Simulation summary

Within r2SCAN meta-GGA, Si5C2Ge3 [R3m] (at 2 GPa) is found to have a volume of 16.3 A^3/atom.
Within DFT (PBEsol), FrKBr2 [R-3m] (in the unit cell of FrKI2) is found to have a calculated electronic band gap of 3.67 eV.
Within DFT (PBEsol), Ir4Ni [R-3m] ((0001) in-plane biaxial strain of -2%) is found to have a DOS near EF (about ±0.2 eV) of 1.158 states/eV per atom, a strain energy of 28.30 meV atom⁻¹ and a mean in-plane stress σ∥ (positive = tensile) of -17.66 GPa.
SrP2O6 [P-31m] was studied in DFT (PBEsol), where its Hill-averaged shear modulus GH equals 86.50 GPa, its Young's modulus (Voigt–Reuss–Hill average) equals 218.2 GPa, its elastic stiffness constant C11 equals 378.3 GPa, its elastic stiffness constant C12 equals 114.0 GPa and its elastic stiffness constant C13 equals 61.44 GPa.
Within HISS, Lu2C3N6 [R32] ((10-10) in-plane biaxial strain of +1.5%) is found to have a calculated minimum vertical band gap of 5.519 eV.
SnGeO4 [I-4m2] (at 20 GPa) was studied in DSH, where its calculated minimum vertical band gap equals 6.342 eV.
Within HSE06 hybrid DFT, cesium hexafluorobromate [R-3m] ((11-20) in-plane biaxial strain of +1.5%) is found to have an a-axis length of 5.953 angstrom, a c of 16.39 angstrom, a theoretical density of 3.281 g/cm³, a mean nearest-neighbour distance of 2.047 angstrom, a shortest Cs nearest-neighbour distance of 3.352 angstrom and a longest Cs bond length in the first coordination shell of 3.423 angstrom.
BaLaAu2Sn2 [P-3m1] (under uniaxial strain of +1.5% in the [0001] direction, other dimensions fixed) was studied in mTASK, where its DOS near EF (about ±0.2 eV) equals 0.620 states/eV per atom.
Within r2SCAN meta-GGA, rhombohedral BiAlO3 [R3c] is found to have an a-axis length of 5.372 angstrom, a c of 13.35 angstrom, a theoretical density of 8.476 g/cm³, a mean nearest-neighbour distance of 1.956 angstrom, a shortest Al nearest-neighbour distance of 1.873 angstrom and a longest Al bond length in the first coordination shell of 1.980 angstrom. In the lab, it shows a = 5.375, c = 13.391 Å (powder) and a density of 8.201 g/cm³ (perovskite, from unit-cell volume).
SnSTe [I212121] (-3% uniaxial strain along [100]) was studied in HSE06 hybrid DFT, where its a-axis length equals 5.920 angstrom, its unit-cell parameter b equals 6.642 angstrom, its c equals 10.76 angstrom, its theoretical density equals 4.369 g/cm³, its mean nearest-neighbour distance equals 2.530 angstrom and its shortest Te nearest-neighbour distance equals 2.743 angstrom.
Within PET-OMAD-S (machine-learned potential), A15 Mo3Ga is found to have a formation enthalpy of -0.19 eV/atom. When it is measured, the formation enthalpy is -66.4 kJ/mol (powder, high-temperature direct synthesis calorimetry).
Within N12, LaPtSb [P63mc] is found to have a formation enthalpy of -1.20 eV/atom.